Simulation summary

## SiGe₃ [R3m], biaxially strained by +1.5% in the (0001) plane
r²SCAN results
unit-cell edge length a: 4.026 Å
unit cell dimension c: 38.66 Å
density ρ: 4.517 g/cm^3
average nearest-neighbour interatomic distance: 2.430 Å
minimum first-shell coordination distance d_min of Ge: 2.401 Å
maximum distance from Ge to its first-shell neighbors: 2.464 Å

## Ti₂PdCu [P4/mmm]
HSE results
average volume per atom: 15 Å^3/atom

## Al₂Sn₂Se₃S [Fmm2], -4.5% [010] uniaxial strain, lateral dimensions fixed
PET-OMat-S (machine-learned potential) results
remark: without LO-TO splitting
highest phonon wavenumber at q = 0 (without LO–TO splitting): 435 1/cm

## Ca₂SnS₃ [P3̄m1]
GGA-PBEsol results
average volume per atom: 23 Å^3/atom

## NiWF₆ [R3̄]
PET-OMat-S (machine-learned potential) results
remark: without LO-TO splitting
highest phonon wavenumber at q = 0 (without LO–TO splitting): 623 1/cm

## Ti₄NiCu [P4/mmm]
GGA-PBEsol results
lowest ω_opt(Γ) (< 0 if imaginary): 112.7 1/cm

## Zr₂MoIn [P4/mmm]
PET-OMat-S (machine-learned potential) results
formation enthalpy: -0.2 eV per atom

## AuBO₂ [Cc], fixed AgBO₂ cell
r²SCAN results
remark: doubtful
static relative permittivity: 6

## Cs₃KAu₂As₂ [Pm]
HSE results
calculated energy band gap: 1.4 eV

## KBaI₃ [Cmcm]
r²SCAN results
formation enthalpy: -2.0 eV per atom

## TaPt₅ [Cmmm], at 2 GPa
EAM (force field) results
lowest ω_opt(Γ) (< 0 if imaginary): 82.25 1/cm

## zinc-blende cadmium(II) sulfide [F4̄3m]
AM05 results
average volume per atom: 25 Å^3/atom
observed: volume = 24.81 Å³/atom (diffraction)